{"formula": "MnFe", "sg": "P4/nmm", "case": "(110) surface", "xc": "r2SCAN", "E_surf [J/m2]": 2.02}
{"formula": "Ni₂Cr₂Se₅", "sg": "C2/m", "xc": "r2SCAN+rVV10", "maximum local magnetic moment [μ_B]": 2.90, "saturation magnetic polarisation Js [T]": 0.00}
{"formula": "Ge₂TaSe₄", "sg": "Pbam", "xc": "r2SCAN+rVV10", "ΔHf [eV atom⁻¹]": -0.44}
{"formula": "Cu₃Zn₂O₅", "sg": "P4̄m2", "xc": "r2SCAN", "V/N [Å³/atom]": 11.2}
{"formula": "TcNi₂B₂", "sg": "Pmmm", "case": "(112) face, no spin", "xc": "r2SCAN", "E_surf [J/m2]": 2.58}
{"formula": "Cs2CdSe3", "sg": "Cc", "case": "(211) surface", "xc": "r2SCAN+rVV10", "E_surf [J/m2]": 0.30}
{"formula": "NiBeSi", "sg": "Pnma", "xc": "r2SCAN", "ΔHf [eV atom⁻¹]": -0.31}
{"formula": "NiGa3O3", "sg": "Cm", "xc": "r2SCAN", "D_calc [g cm⁻³]": 6.75, "energy relative to the most stable decomposition products [meV/atom]": 67, "cohesive energy [eV atom⁻¹]": 4.64, "DOS at the Fermi level [per eV per atom]": 0.13}
{"formula": "BaCu2O3", "sg": "Fddd", "xc": "r2SCAN+U", "ΔHf [eV atom⁻¹]": -1.51}
{"formula": "Sc₂Ta₂N", "sg": "C2/m", "xc": "r2SCAN", "remark": "the magnetic order is undecided", "maximum local magnetic moment [μ_B]": 0.50, "saturation magnetic polarisation Js [T]": 0.00, "absolute spin polarisation at the Fermi level [%]": 0.00, "FM stabilisation energy against the most favourable competing order [meV per magnetic atom]": -3}
{"formula": "V₂ZnSi₃", "sg": "P4/mmm", "xc": "r2SCAN", "ΔHf [eV atom⁻¹]": -0.04}
{"formula": "face-centered cubic platinum", "xc": "r2SCAN", "V/N [Å³/atom]": 15.3, "expt.": "volume = 15.09 Å³/atom (diffraction)"}
{"formula": "Hf₂Ta₅W₆", "sg": "R3̄m", "xc": "r2SCAN", "ΔHf [eV atom⁻¹]": -0.06}
{"formula": "TaMnCo₂", "sg": "Fm3̄m", "xc": "r2SCAN", "ΔHf [eV atom⁻¹]": -0.29}
{"formula": "HfWC₂", "sg": "P6₃/mmc", "xc": "r2SCAN", "incompressibility [GPa]": 322}
{"formula": "barium gallate", "sg": "Imm2", "xc": "r2SCAN", "V/N [Å³/atom]": 16.0}